1. MgGeAs₂ (magnesium germanium arsenide) (No. 122), (110) surface, film thickness 10.6 Å: PBE+D3 ionization energy 5.18 eV
2. (112̄0) Pb₅SSe₂Te₂ surface (No. 160), film thickness 6.6 Å: PBE0 ionization energy 5.10 eV
3. (100) perovskite gadolinium scandate surface, film thickness 11.5 Å: DFT (PBE) ionization energy 5.78 eV
4. TaNbO5 (Pmn21), (100) surface, 5.8 Å film: DFT (PBEsol) ionization energy 6.03 eV
5. (112̄0) w-boron nitride surface, film thickness 6.4 Å: HSE06@PBE ionization energy 7.35 eV
6. Si2GeSn (P3m1), (11-20) surface, 8.2 Å film, hydrogen-capped: DFT-LDA ionization energy 4.89 eV
7. (100) Ga₄AlP₄As surface (No. 44), film thickness 7.8 Å: DFT (PBEsol) ionization energy 5.31 eV
8. Cu₂SnS₃ (dicopper tin trisulfide) (No. 9), (010) surface, film thickness 11.4 Å: DFT (PBEsol) ionization energy 4.96 eV; vs measured: Cu2SnS3 (Cc): ionisation energy = 5.18 eV (powder, photoemission yield spectroscopy)
9. rock-salt NaBr (Fm-3m), (001) surface, 11.9 Å film: DFT-LDA ionization energy 6.60 eV
10. (112̄0) GaAlN₂ surface (No. 156), film thickness 6.3 Å: DFT (PBE) ionization energy 5.82 eV
11. Sb₂Se₂Te (No. 166), ultrathin sheet, 3 monolayers: r2SCAN+D3(BJ) ionization energy 5.08 eV
12. BiSbTe₃ (No. 160), ultrathin sheet, 1L: PBE+D3(BJ) ionization energy 5.05 eV
13. molybdomenite (lead selenite), ultrathin sheet, 1L: DFT-LDA ionization energy 5.99 eV
14. (112̄0) CuPt-ordered Ga₂PAs surface (No. 160), film thickness 5.9 Å: DFT (PBEsol) ionization energy 5.18 eV
15. WMoS₄ (No. 51), ultrathin sheet, 3 monolayers: hybrid DFT (HSE06) ionization energy 5.64 eV
16. (112̄0) rhombohedral BiAlO₃ surface (No. 161), film thickness 5.4 Å: DFT (r2SCAN) ionization energy 5.27 eV